DFT results

crystal; space group; system; functional; remark; WF [eV]; experiment
PtSTe; P3m1; (11-20) surface, 7.7 Å film; DFT-PBEsol; -; 5.12; -
rocksalt PSc(110); Fm-3m; 11.3 Å film; DFT-PBEsol; -; 4.23; -
Zr2TaC3; P-3m1; (10-10) surface, 8.4 Å film; DFT-r2SCAN; -; 3.58; -
GeSiTi(001); C2/c; 8.6 Å film; revPBE; -; 3.49; -
YScPb; I4/mmm; (100) surface, 9.0 Å film; DFT-r2SCAN; -; 3.58; -
B2Co3Fe(110); Fmm2; 5.5 Å film; DFT-r2SCAN; -; 4.46; -
ZrTiGe2; Amm2; (010) surface, 7.7 Å film; DFT-PBE; -; 3.74; -
WC-type NNb(11-20); -; 8.8 Å film; PBE+SOC; -; 3.69; NNb (phase not stated): work function = 3.92 eV
PdPtSi2(100); Pmn2_1; 3.5 Å film; DFT-PBEsol; -; 4.91; -
Cu; -; (111)-oriented film, about 8 Å thick, with Pd for the outermost Cu; DFT (LDA); doubtful; 5.56; -
ordered Ta0.5Nb0.5N(11-20); P-6m2; 5.8 Å film; vdW-DF-cx; -; 3.88; -
collapsed tetragonal As2CaFe2(100); -; 7.9 Å film; DFT-PBEsol; doubtful; 4.13; As2CaFe2 (122-type iron arsenide, I4/mmm): work function = 2.7 eV ((001) face, photoemission spectroscopy)
CoPtSi4(101); P4/mmm; 6.4 Å film; DFT-PBEsol; -; 4.87; -
LiRuIn2; Fm-3m; (110) surface, 6.8 Å film; DFT-PBEsol; -; 4.35; -
PTe2Ti2; -; B_P defect in a sheet, 25% B; DFT-r2SCAN; -; 5.10; -
4H-Ag; P63/mmc; (0001) surface, 16.4 Å film; r²SCAN+D3(BJ); doubtful; 4.36; Ag (Fm-3m): work function = 4.35 eV (UPS)
SnSiS2Te2; Pm; sheet, 1 layer; DFT (LDA); doubtful; 5.38; -
GeNiPdSi(100); Pmn2_1; 5.2 Å film; PW91; -; 4.50; -
LaPd2Sb2(100); P4/nmm; 6.9 Å film; DFT-PBE; -; 4.03; -
Mo2PdPt3(110); Pmm2; 9.0 Å film; DFT-PBEsol; -; 5.27; -
Ni2Pt(100); Immm; 4.0 Å film; vdW-DF-C09; -; 4.56; -
ZrBr; R-3m; sheet, 2 layers; DFT-PBEsol; doubtful; 3.53; -
BiPd(11-20); P6_3/mmc; 4.3 Å film; DFT-PBE; -; 3.74; -
Ge2NiPd; -; (100)-oriented film, about 9 Å thick (on the ordered crystal's own axes), with Pt for the outermost Ni; DFT-r2SCAN; -; 4.84; -
HfC; -; (110) film, about 10 Å thick, with Zr for the outermost Hf; DFT-PBEsol; -; 3.37; -
FeMn(110); Pm-3m; 5.9 Å film; DFT (LDA); -; 5.01; -
AsFeLi(100); P4/nmm; 5.7 Å film; revPBE; -; 3.68; -
VMn; Pm-3m; (110) surface, 6.0 Å film; DFT-PBE; doubtful; 4.54; -
D022 Al3Ta(100); -; 7.7 Å film; DFT-PBEsol; -; 4.43; Al3Ta (phase not stated): work function = 3 eV (1500 K, approximate)
ordered W0.75Mo0.25Si2(010); Cmmm; 3.9 Å film; DFT-PBE; -; 4.50; -
NbO4V(100); I-4m2; 7.7 Å film; DFT-PBEsol; -; 4.44; -
PtSi2Ti(100); Pmn2_1; 8.0 Å film; DFT (LDA); -; 4.52; -